Relaxed structures from a DFT study of Ta on W's site in WSe2 (P63/mmc)

They can include metastable forms and reference structures, such as a clean host or a free molecule. Learned potentials proposed many of the starting structures, and made any amorphous part.

A periodic cell (Se36TaW17, charge -1), relaxed in DD-RSH-CAM:
54
Lattice="9.9001 0 0 4.95 8.5737 0 0 0 13.1509" pbc="T T T"
Se 1.677 0.939 1.605
Se 8.224 0.938 1.605
Se 4.953 0.953 1.615
Se 3.299 3.811 1.628
Se 6.603 3.812 1.627
Se 9.901 3.843 1.605
Se 4.952 6.671 1.627
Se 8.252 6.67 1.627
Se 11.551 6.671 1.617
W 3.309 1.893 3.273
W 6.583 1.897 3.273
Ta 9.895 1.899 3.275
W 4.947 4.76 3.272
W 8.247 4.767 3.274
W 11.546 4.773 3.273
W 6.604 7.614 3.274
W 9.899 7.619 3.272
W 13.187 7.607 3.273
Se 1.681 0.938 4.944
Se 8.223 0.937 4.942
Se 4.953 0.951 4.93
Se 3.3 3.81 4.917
Se 6.602 3.811 4.919
Se 9.903 3.841 4.942
Se 4.952 6.669 4.919
Se 8.253 6.67 4.92
Se 11.55 6.671 4.928
Se 3.3 1.905 8.196
Se 6.599 1.905 8.196
Se 9.899 1.904 8.194
Se 4.949 4.762 8.195
Se 8.249 4.762 8.196
Se 11.55 4.762 8.196
Se 6.599 7.62 8.196
Se 9.899 7.62 8.196
Se 13.2 7.62 8.196
W 1.654 0.956 9.848
W 4.954 0.956 9.849
W 8.255 0.956 9.848
W 3.304 3.814 9.849
W 6.604 3.814 9.849
W 9.904 3.814 9.848
W 4.954 6.671 9.849
W 8.254 6.671 9.849
W 11.555 6.671 9.848
Se 3.299 1.903 11.501
Se 6.601 1.903 11.501
Se 9.9 1.903 11.501
Se 4.95 4.761 11.503
Se 8.25 4.761 11.501
Se 11.55 4.761 11.501
Se 6.6 7.62 11.501
Se 9.9 7.619 11.501
Se 13.2 7.62 11.501

A periodic cell (Se36TaW17, charge +1, net moment 2 μB), relaxed in DD-RSH-CAM:
54
Lattice="9.9001 0 0 4.95 8.5737 0 0 0 13.1509" pbc="T T T"
Se 1.683 0.933 1.612
Se 8.224 0.938 1.622
Se 4.948 0.957 1.627
Se 3.31 3.816 1.63
Se 6.607 3.814 1.633
Se 9.899 3.852 1.613
Se 4.956 6.678 1.634
Se 8.264 6.676 1.617
Se 11.548 6.666 1.627
W 3.304 1.911 3.285
W 6.574 1.901 3.286
Ta 9.909 1.91 3.285
W 4.955 4.766 3.285
W 8.242 4.792 3.286
W 11.555 4.764 3.285
W 6.623 7.599 3.284
W 9.899 7.621 3.285
W 13.18 7.6 3.283
Se 8.223 0.94 4.948
Se 4.946 0.957 4.943
Se 3.308 3.82 4.94
Se 6.608 3.815 4.938
Se 4.954 6.678 4.936
Se 11.549 6.668 4.943
Se 1.683 0.934 4.957
Se 9.898 3.853 4.957
Se 8.262 6.68 4.952
Se 3.3 1.903 8.207
Se 6.599 1.903 8.207
Se 9.899 1.903 8.207
Se 4.949 4.761 8.207
Se 8.249 4.761 8.207
Se 11.549 4.76 8.206
Se 6.599 7.619 8.207
Se 9.899 7.62 8.208
Se 13.2 7.62 8.206
W 1.655 0.956 9.859
W 4.954 0.959 9.86
W 8.255 0.957 9.859
W 3.305 3.815 9.859
W 6.605 3.814 9.859
W 9.904 3.816 9.859
W 4.954 6.674 9.859
W 8.255 6.673 9.859
W 11.555 6.672 9.858
Se 3.297 1.905 11.512
Se 6.599 1.905 11.512
Se 9.898 1.905 11.511
Se 4.948 4.763 11.511
Se 8.248 4.763 11.511
Se 11.549 4.763 11.511
Se 6.599 7.621 11.511
Se 9.899 7.62 11.51
Se 13.197 7.621 11.511
